Computed values

| formula | space group | system | method | remark | result | experiment |
|---|---|---|---|---|---|---|
| L12 GaPt$_3$ | - | - | r2SCAN meta-GGA | - | density of states within about 0.2 eV of the Fermi level 0.641 states/eV per atom; mean Fermi velocity 3.662 10⁵ m/s | - |
| Sn$_2$CdBa | Amm2 | - | RPBE+SOC | doubtful | mean Fermi velocity 5.986 10⁵ m/s | - |
| Mo$_3$VTe$_2$S$_6$ | Pm | +0.8% uniaxial strain along [100] | DFT-LDA | - | volume 18.8 Å³ per atom | - |
| beta-PdBi$_2$ | - | - | r2SCAN+rVV10 | - | volume 24.6 Å³ per atom | volume = 24.46 Å³/atom (diffraction) |
| MnZrCaSrO6 | No. 47 | - | DFT-LDA | - | largest spin moment on one atom 2.554 μB | - |
| CoPtSi2 | Pmm2 | - | DFT (PBE) | - | mean Fermi velocity 3.567 10⁵ m/s | - |
| titanium monosilicide | P4/nmm | - | DFT-LDA | - | lowest optical phonon at the zone centre (negative if imaginary) -87.24 cm⁻¹ | - |
| indium orthoarsenate | Cmcm | - | DFT-LDA | doubtful | mean distance to the nearest neighbour 1.749 Å; mean distance from the As site to its 4 nearest neighbours 1.690 Å | - |
| molybdenum monoarsenide | I4$_1$md | - | SCAN | doubtful: it includes the strain energy of another functional's geometry | formation energy -0.23 eV per atom | - |
| ordered Mo$_{0.25}$W$_{0.75}$S$_2$ | Imm2 | -3% biaxial strain in the (010) plane | GFN1-xTB (tight binding) | - | calculated smallest direct gap 1.659 eV | Mo0.25W0.75S2 (alloy, P63/mmc): band gap = 2.27 eV (1 layer, 300 K, scanning tunnelling spectroscopy) |
| rock-salt InN | Fm-3m | - | rev-vdW-DF2 | - | formation energy 0.15 eV per atom | InN (P63mc): formation enthalpy = -4.2 kcal/mol (298 K) |
| ordered AlP$_{0.5}$As$_{0.5}$ | P3m1 | - | DFT (PBEsol) | - | hole mass (harmonic mean over directions) 0.330 m_e | - |